Simulation summary

Ni2TiRe2TeO14 (space group P-31c) by r²SCAN+U+rVV10 => maximum local magnetic moment 1.72 μB, magnetic polarization J 0.00 T, min(E_non-FM) − E_FM -1 meV per magnetic atom
NiBe7Zn4 (space group R-3m) by r2SCAN => incompressibility 129 GPa
Mo3OsPt2 (space group No. 51) by PBEsol => ΔH_f -0.28 eV per atom
K6MnSe4 (space group No. 186) by r²SCAN+rVV10 => mass density 2.84 g cm⁻³, decomposition energy (negative if stable) -18 meV/atom, cohesive energy E_c 3.11 eV per atom
vanadium dioxide(M1) by r²SCAN+U => mass density 4.64 g cm⁻³, decomposition energy (negative if stable) 9 meV/atom; vs measured: density 4.65 g/cm³ (specific gravity)
Ca2Pd9Hg (space group No. 123) by r2SCAN => shear modulus 34 GPa, modulus of elasticity 92 GPa
CuMn15Se15At (space group No. 8) by HSE06 => cell volume per atom 26.1 A^3/atom
zinc germanium nitride (space group No. 29), (110) face by r2SCAN => E_surf 1.84 J/m2
nickel oxide (space group No. 194), ion: O, by: vacancy, directions: 1 by r²SCAN+U (on a learned potential's structures, which DFT didn't relax again where its forces were small, with any size correction from that potential's own relaxations) => activation energy for oxygen migration by the vacancy mechanism along the most favourable path 2.00 eV
V13O31 (space group No. 174) by r²SCAN+D4 (remark: the magnetic order is undecided) => total magnetic moment per atom 0.07 μB per atom
BaSr2GeI2 (space group No. 12) by r²SCAN+rVV10 => ΔH_f -1.37 eV per atom
Ru4Zn2Si3 (space group I4/mmm), (110) surface by r2SCAN (remark: on (110), next to Ru) => activation barrier E_a for H2(ads) dissociation calculated with the r2SCAN functional 0.04 eV, r²SCAN co-adsorption energy of adjacent H2 fragments -0.84 eV
NaLi2As (space group Fm-3m) by r²SCAN+rVV10 => cell volume per atom 16.1 A^3/atom
BiCu16Hg8Si7Te31I (space group No. 8) by r2SCAN => mass density 6.46 g cm⁻³, decomposition energy (negative if stable) 25 meV/atom, cohesive energy E_c 2.84 eV per atom
MgAl2SiN4 (space group No. 4), (101) face by r2SCAN (remark: on (101), C nearest to Al, H to N) => activation barrier E_a for CH4(ads) dissociation calculated with the r2SCAN functional 0.46 eV, DFT-r2SCAN reaction barrier for CH4 dissociation starting from the free molecule and clean surface 0.19 eV, CH4 dissociation TS energy (r2SCAN) 0.19 eV
Ba4La8Zn3SnO20 (space group No. 3) by r²SCAN+U => incompressibility 109 GPa
Cu13Se2S5 (space group No. 4) by r2SCAN => mass density 6.00 g cm⁻³, decomposition energy (negative if stable) 24 meV/atom, cohesive energy E_c 3.71 eV per atom, density of states at the Fermi level 0.26 per eV per atom
CaSn2Te3 (space group No. 164) by r2SCAN => ΔH_f -0.78 eV per atom
Sc2WSi2 (space group No. 127) by r2SCAN => total magnetic moment per atom 0.00 μB per atom
LiNb8O16 (space group No. 2) by r²SCANh => cell volume per atom 11.3 A^3/atom
BaAgSb (space group P63/mmc) by HSEsol => cell volume per atom 30.6 A^3/atom; vs measured: volume 30.99 Å³/atom (diffraction)
TaSe2Br2 (space group No. 12) by HSE06 => computed E_g (direct) 1.60 eV, computed fundamental gap including spin–orbit effects 1.50 eV
Y4CoIr3Al4 (space group Pm), (10-1) surface by r2SCAN => E_surf 1.36 J/m2
Ni2ZnGe3 (space group Pn-3m), (221) surface, no spin by r2SCAN => E_surf 1.15 J/m2